{"formula": "tetragonal Au₂CuSn", "sg": "P4/mmm", "xc": "HSE06", "volume per atom [Å³ per atom]": 18}
{"formula": "tetragonal NaCuHgSnSe₄", "sg": "I-4", "case": "-1.2% isotropic strain within the (110) plane", "xc": "HSE06", "volume per atom [Å³ per atom]": 27}
{"formula": "rhombohedral ordered InP₀.₂₅As₀.₂₅Sb₀.₅", "sg": "R3m", "case": "at p = 1 GPa", "xc": "r2SCANh+SOC", "volume per atom [Å³ per atom]": 30}
{"formula": "trigonal ordered In₀.₅Al₀.₅N", "sg": "P3m1", "case": "at p = 2.5 GPa", "xc": "HSE06", "volume per atom [Å³ per atom]": 13}
{"formula": "Sr4PBiO", "sg": "I4mm", "xc": "PBEsol", "volume per atom [Å³ per atom]": 29}
{"formula": "cubic NbRh₂Cu", "sg": "Fm-3m", "xc": "SevenNet-l3i5 (machine-learned potential)", "volume per atom [Å³ per atom]": 15}
{"formula": "Cd5S2Se3", "sg": "R3m", "case": "-0.5% biaxial strain in the (0001) plane", "xc": "PET-OMat-S (machine-learned potential)", "volume per atom [Å³ per atom]": 28}
{"formula": "cubic MnRh₂Ga", "sg": "Fm-3m", "case": "uniaxial [001] strain of +0.75%", "xc": "PBEsol", "volume per atom [Å³ per atom]": 13}
{"formula": "C49 zirconium disilicide", "xc": "LDA", "volume per atom [Å³ per atom]": 16, "experimental value": "volume = 16.71 Å³/atom (diffraction)"}
{"formula": "orthorhombic ordered PbSnS₁.₅Te₀.₅", "sg": "Amm2", "xc": "r2SCAN+rVV10", "volume per atom [Å³ per atom]": 27}
{"formula": "tetragonal Sc₂ZrIn", "sg": "P4/mmm", "xc": "HISS", "volume per atom [Å³ per atom]": 23}
{"formula": "trigonal BaInAs", "sg": "P3m1", "xc": "rSCAN", "volume per atom [Å³ per atom]": 33}
{"formula": "rhombohedral CsK₂Ag₃Sb₂", "sg": "R-3m", "xc": "LDA", "volume per atom [Å³ per atom]": 29}
{"formula": "pyrite iridium oxide", "xc": "r2SCAN", "volume per atom [Å³ per atom]": 10, "experimental value": "IrO2 (P42/mnm): volume = 10.68 Å³/atom (diffraction)"}
{"formula": "CsBiS2", "sg": "R-3m", "xc": "vdW-DF2", "volume per atom [Å³ per atom]": 34}
{"formula": "trigonal HfNbGaC", "sg": "P-3m1", "xc": "optB88-vdW", "volume per atom [Å³ per atom]": 15}
{"formula": "CdZn3Sn2O8", "sg": "R-3m", "xc": "PET-OMAD-S (machine-learned potential)", "volume per atom [Å³ per atom]": 12}
{"formula": "cubic ordered Mg₀.₂₅Hg₀.₇₅Te", "sg": "P-43m", "xc": "HSE06", "volume per atom [Å³ per atom]": 35}
{"formula": "hR24-WB3", "sg": "R-3m", "xc": "LDA", "volume per atom [Å³ per atom]": 9}
{"formula": "orthorhombic Cs₂AgAuTiS₄", "sg": "C222", "case": "at p = 2 GPa", "xc": "PBEsol", "volume per atom [Å³ per atom]": 25}
{"formula": "monoclinic GeTiO₄", "sg": "Cc", "xc": "SevenNet-l3i5 (machine-learned potential)", "volume per atom [Å³ per atom]": 22}
{"formula": "hexagonal NaYO₂ (sodium yttrium oxide)", "sg": "P6₃/mmc", "case": "uniaxial [11-20] strain of +1%", "xc": "r2SCAN", "volume per atom [Å³ per atom]": 14, "experimental value": "unstrained NaYO2 (C2/c): volume = 13.62 Å³/atom (diffraction)"}
{"formula": "tetragonal IrPt₂Zn", "sg": "P4/mmm", "xc": "r2SCAN", "volume per atom [Å³ per atom]": 15}
{"formula": "YPdAlSi2", "sg": "I-4m2", "xc": "LDA", "volume per atom [Å³ per atom]": 16}